DFT results

We ran r2SCAN+D3(BJ) on WMo<sub>3</sub>S<sub>8</sub> (Imm2) ([001] axis strained uniaxially by -3%) and found that its lattice constant a is 3.195 Å, its lattice constant b is 24.77 Å, its lattice constant c is 5.327 Å, its density is 5.737 g/cm³, its mean distance to the nearest neighbour is 2.377 Å and its shortest distance from Mo to its first shell of neighbours is 2.376 Å.
We ran DFT-PBEsol on ZrTiN<sub>2</sub> (P2/m) and found that its lattice constant a is 5.373 Å, its lattice constant b is 3.105 Å, its lattice constant c is 10.30 Å, its density is 6.554 g/cm³, its mean distance to the nearest neighbour is 2.168 Å and its β of the conventional cell is 99.95 °.
We ran DFT-PBEsol on Sr<sub>3</sub>Ru<sub>2</sub>S<sub>7</sub> (C2/m) (under 1 GPa) and found that its lattice constant a is 6.158 Å, its lattice constant b is 6.268 Å, its lattice constant c is 13.07 Å, its density is 4.653 g/cm³, its mean distance to the nearest neighbour is 2.474 Å and its mean distance from the Ru site to its 6 nearest neighbours is 2.385 Å.
We ran DFT-PBE on Si (under 3 GPa) and found that its lattice constant a is 5.411 Å, its density is 2.354 g/cm³, its mean distance to the nearest neighbour is 2.343 Å and its mean distance from the Si site to its 4 nearest neighbours is 2.343 Å. As measured, Si (diamond cubic, Fd-3m) at ambient pressure has a = 5.431 Å (300 K). As measured, Si (diamond, Fd-3m) at ambient pressure has a density of 2.32 g/cm³ (293 K).
When Zr3Al3C5 (P63/mmc) is calculated with DFT (r2SCAN), the lattice constant a is 3.348 Å, the lattice constant c is 27.62 Å, the density is 5.135 g/cm³ and the mean distance to the nearest neighbour is 2.143 Å. In experiments on it, a = 3.347, c = 27.642 Å (powder, X-ray diffraction) and the density is 5.02 g/cm³ (ceramic).
When Mn<sub>2</sub>GaO<sub>4</sub> spinel (Fd-3m) is calculated with PBE+U, the lattice constant a is 8.621 Å.
When LiMg<sub>14</sub>BiO<sub>16</sub> (P4/mmm) is calculated with DFT-PBEsol, the lattice constant a is 8.583 Å, the lattice constant c is 4.317 Å, the density is 4.241 g/cm³ and the mean distance to the nearest neighbour is 2.054 Å.
We ran DFT-PBE on Ga<sub>2</sub>NP (P3m1) (biaxially strained by +3% in the (0001) plane) and found that its lattice constant a is 3.661 Å, its lattice constant c is 5.827 Å, its density is 4.527 g/cm³, its mean distance to the nearest neighbour is 2.112 Å, its shortest distance from N to its first shell of neighbours is 1.979 Å and its longest distance from N to its first shell of neighbours is 2.182 Å.
We ran DFT-PBE on delta-MoN (P6<sub>3</sub>mc) (biaxially strained by +1% in the (0001) plane) and found that its lattice constant a is 5.803 Å, its lattice constant c is 5.638 Å, its density is 8.886 g/cm³, its mean distance to the nearest neighbour is 2.154 Å, its shortest distance from Mo to its first shell of neighbours is 2.141 Å and its longest distance from Mo to its first shell of neighbours is 2.234 Å. When unstrained MoN (hexagonal, N superlattice, P63mc) is measured, a = 5.725, c = 5.608 Å. When unstrained MoN (phase not stated) is measured, the density is 9180 kg/m³.
When Li<sub>2</sub>CoRhO<sub>4</sub> (C2/m) (biaxially strained by -1.5% in the (100) plane) is calculated with DFT-PBE, the lattice constant a is 9.634 Å, the lattice constant b is 2.900 Å, the lattice constant c is 5.089 Å, the density is 5.685 g/cm³, the mean distance to the nearest neighbour is 1.988 Å and the shortest distance from Li to its first shell of neighbours is 2.079 Å.
We ran DFT-PBEsol on ScLaBiFeO<sub>6</sub> (R3) (biaxially strained by +1.6% in the (0001) plane) and found that its lattice constant a is 5.747 Å, its lattice constant c is 13.60 Å, its density is 6.975 g/cm³, its mean distance to the nearest neighbour is 2.088 Å, its shortest distance from O to its first shell of neighbours is 1.954 Å and its longest distance from O to its first shell of neighbours is 2.396 Å.
We ran DFT-PBE on Zr<sub>2</sub>Ti<sub>3</sub>N<sub>5</sub> (C2/m) ([001] axis strained uniaxially by -1.2%) and found that its lattice constant a is 10.34 Å, its lattice constant b is 3.126 Å, its lattice constant c is 7.538 Å, its density is 6.178 g/cm³, its mean distance to the nearest neighbour is 2.131 Å and its shortest distance from Zr to its first shell of neighbours is 2.198 Å.
When TaTi<sub>4</sub>C<sub>5</sub> (R-3m) ([0001] axis strained uniaxially by +1.5%) is calculated with DFT (r2SCAN), the lattice constant a is 3.080 Å, the lattice constant c is 38.28 Å, the density is 6.849 g/cm³, the mean distance to the nearest neighbour is 2.181 Å, the shortest distance from Ti to its first shell of neighbours is 2.165 Å and the longest distance from Ti to its first shell of neighbours is 2.205 Å.
We ran DFT-PBE on wurtzite InAs and found that its lattice constant a is 4.368 Å, its lattice constant c is 7.176 Å, its density is 5.314 g/cm³ and its mean distance to the nearest neighbour is 2.678 Å. In experiments on it, a = 4.274 Å (wurtzite). In experiments on InAs (zincblende, F-43m), the density is 5.67 g/cm³ (300 K).
When LiPCrO4 (Pnma) is calculated with PBE+U, the lattice constant a is 10.25 Å, the lattice constant b is 6.342 Å and the lattice constant c is 4.776 Å.
When Pd5Ge2Si3 (C2/m) is calculated with DFT-PBEsol, the lattice constant a is 12.85 Å, the lattice constant b is 3.876 Å, the lattice constant c is 6.737 Å, the density is 8.197 g/cm³, the mean distance to the nearest neighbour is 2.433 Å and the β of the conventional cell is 113.1 °.